| crystal | symmetry | case | functional | remark | result | expt. |
|---|---|---|---|---|---|---|
| Mg2Al5 | I4/mmm | - | r2SCAN+rVV10 | - | calculated band gap 0.00 eV | - |
| SrFeNO2 | P4/mmm | at 7.5 GPa | r2SCAN meta-GGA | - | N(E) within ~0.2 eV of EF 0.383 states/eV per atom; spin polarization near EF 29.80 %; max. atomic spin moment ms 2.506 μ_B | - |
| B2 nickel monoaluminide | Pm-3m | - | DFT (PBEsol) | - | N(E) within ~0.2 eV of EF 0.414 states/eV per atom; average Fermi velocity 7.019 10⁵ m/s | - |
| Cd2AsBr | R3m | - | DFT-LDA | - | lowest q = 0 optical phonon frequency ν_opt (minus sign if imaginary) 28.75 cm⁻¹ | - |
| Al3InN4 | Pm-3m | - | DFT-LDA | doubtful | mh* (harmonic average over directions) 0.407 m₀ | - |
| ordered In0.75Al0.25P0.75As0.25 | P3m1 | under uniaxial strain of +0.75% in the [0001] direction | DFT (PBEsol) | - | me* 0.06 m₀ | - |
| PbFe2ZrO6 | R3 | uniaxial [0001] strain of +2%, laterally clamped | DFT (PBE) | - | calculated band gap 0.86 eV | - |
| ordered Sn0.4375Ge0.125Si0.4375 | P3m1 | - | DFT-LDA | doubtful: it includes the strain energy of another functional's geometry | formation energy per atom 0.16 eV/atom | - |
| LaYLu2O6 | P-3m1 | - | DFT-LDA | - | formation energy per atom -3.85 eV/atom | - |
| FeCoNi2 | Pmm2 | -2% biaxial strain parallel to (001) | MEAM (force field) | - | strain energy 8.575 meV atom⁻¹; half-trace of the in-plane stress tensor (compression negative) -6.276 GPa | - |
| Mn2OSe | I-4m2 | - | r2SCAN meta-GGA | not the ground state | N(E) within ~0.2 eV of EF 0.421 states/eV per atom; average Fermi velocity 2.188 10⁵ m/s; spin polarization near EF -31.34 %; max. atomic spin moment ms 3.256 μ_B | - |
| ordered In0.25Ga0.75Se0.75S0.25 | P3m1 | P = 3 GPa | DFT-LDA | - | volume 22.2 Å³ per atom | - |
| CoNiSi4 | R-3m | uniaxial [11-20] strain of +1.5%, laterally clamped | optB88-vdW | doubtful: it includes the strain energy of another functional's geometry | strain energy -2.425 meV atom⁻¹ | - |
| carbon (C) | - | isolated sheet, +1.2% in-plane uniaxial strain perpendicular to the shortest lattice vector | PET-OMAD-S (machine-learned potential) | - | lowest q = 0 optical phonon frequency ν_opt (minus sign if imaginary) 877.0 cm⁻¹ | - |
| ordered In0.5Ga1.5O3 | Cm | under uniaxial strain of -2% in the [100] direction | DFT (PBE) | - | volume 11.8 Å³ per atom | - |
| ordered Hf1.5Zr0.5CN | C2/m | +1.2% biaxial strain parallel to (001) | DFT (PBE) | - | cell parameter a 10.94 Å; unit-cell edge length b 3.300 Å; unit cell dimension c 5.612 Å; ρ 11.30 g/cm^3; average nearest-neighbor distance 2.290 Å; smallest first-neighbour distance of zirconium 2.322 Å | - |
| AlB4N3As2 | Cm | - | r2SCAN+rVV10 | doubtful: it includes the strain energy of another functional's geometry | formation energy per atom -0.40 eV/atom | - |
| RuCuAg | I4mm | +1.5% biaxial strain parallel to (110) | PET-OMat-S (machine-learned potential) | - | strain energy 2.219 meV atom⁻¹; half-trace of the in-plane stress tensor (compression negative) 1.634 GPa | - |
| La3LuO6 | R-3 | - | DFT (PBE) | - | volume 17.3 Å³ per atom | - |
| K2ZrO3 | Pnma | +6.75% shear strain between [001] and [010] | DFT-LDA | - | calculated direct gap Eg,dir 3.616 eV | - |
| NiCu2Zn | P4/mmm | P = 3 GPa | PET-OMAD-S (machine-learned potential) | - | volume 11.2 Å³ per atom | NiCu2Zn (P4/mmm) at ambient pressure: volume 12.01 Å³/atom (diffraction) |
| TlInTe5 | C2 | - | MACE-MPA-0 (machine-learned potential) | - | largest normal-mode wavenumber at the simulation cell's Brillouin-zone center 166.0 cm⁻¹; E_rel (reference: I-4 ordering, 100% unlike pairs) -4.138 meV atom⁻¹ | - |
| Mo3InSe3 | P6_3/m | under uniaxial strain of +1.5% in the [11-20] direction | DFT (PBEsol) | - | calculated band gap 0.00 eV | unstrained Mo3InSe3 (P63/m): band gap 0 eV (a metal, no gap) |
| ordered NiAs0.5Sb0.5 | P-6m2 | P = 2 GPa | DFT (PBEsol) | - | cell parameter a 3.745 Å; unit cell dimension c 5.002 Å; ρ 8.584 g/cm^3; average nearest-neighbor distance 2.445 Å; smallest first-neighbour distance of nickel 2.391 Å; maximum distance from Ni to its first-shell neighbors 2.611 Å | - |
| pre-perovskite PbTiO3 | I4/m | +1.5% biaxial strain in the (001) plane | PET-MAD-S 1.6 (machine-learned potential) | - | strain energy 1.833 meV atom⁻¹; half-trace of the in-plane stress tensor (compression negative) 1.292 GPa | - |
| ordered Ba0.5Sr0.5ZrO3 | Pmm2 | - | SevenNet-0 (machine-learned potential) | - | lowest q = 0 optical phonon frequency ν_opt (minus sign if imaginary) 46.94 cm⁻¹ | - |
| RuWO5 | Amm2 | -0.75% biaxial strain in the (100) plane | DFT (PBEsol) | - | calculated band gap 0.00 eV | - |
| Mo3CoBC2 | Cmcm | - | DFT (PBE) | - | volume 10.0 Å³ per atom | - |
| SrPt5 | P6/mmm | - | AM05 | - | N(E) within ~0.2 eV of EF 0.588 states/eV per atom | - |
| ordered In0.5Ga0.5As | R-3m | - | DFT (PBEsol) | without LO-TO splitting | maximum zone-center phonon frequency (no LO-TO splitting) 148 cm⁻¹ | - |
| MgHgF3 | Pm-3m | - | WC | - | volume 12.6 Å³ per atom | - |
| ordered Zr0.5Ti0.5O2 | P4/mmm | - | HSE06 hybrid DFT | - | calculated band gap 2.79 eV | Zr0.5Ti0.5O2 (alloy, Pbcn): band gap 3.65 eV (diffuse reflectance at room temperature) |